1. AlIn$_5$P$_4$Sb$_2$ [P3m1], uniaxial strain ∥ [1$\bar{1}$00]: -0.75%: r2SCAN+D3(BJ)-ATM+SOC atomic volume 27.3 Å^3/atom
2. As$_2$OS$_2$ [Cmc2$_1$]: optPBE-vdW atomic volume 21.0 Å^3/atom
3. AuBa$_2$As [R3m]: r2SCAN meta-GGA atomic volume 38.2 Å^3/atom
4. InSc$_2$Ag [P4/mmm]: DFT (PBEsol) atomic volume 20.7 Å^3/atom
5. CuSrH$_3$ [Cmc2$_1$], P = 10 GPa: r2SCAN meta-GGA atomic volume 10.5 Å^3/atom
6. Al$_2$GaZnMg [I4mm]: PBEsol+D3 atomic volume 17.7 Å^3/atom
7. Ga$_3$Zn$_3$Hf [R$\bar{3}$m]: PET-MAD-S 1.6 (machine-learned potential) atomic volume 17.8 Å^3/atom
8. Al$_3$Ni$_5$ [Cmmm], (100) plane strained biaxially by -1%: OFR2 atomic volume 11.2 Å^3/atom
9. CdNSe$_3$ [R$\bar{3}$]: r2SCAN+D3(BJ) atomic volume 21.0 Å^3/atom
10. rock-salt ZrN [Fm-3m], -2.4% uniaxial strain along [001]: PET-OMat-S (machine-learned potential) atomic volume 12.0 Å^3/atom; vs lab value: unstrained ZrN (Fm-3m): volume = 11.99 Å³/atom (diffraction)
11. Sn$_3$Si$_5$GeC$_3$ [Cm], (001) plane strained biaxially by +1.5%: HISS+SOC atomic volume 18.3 Å^3/atom
12. half-Heusler LiZnAs [F-43m], +2% uniaxial strain along [110]: r2SCAN meta-GGA atomic volume 17.4 Å^3/atom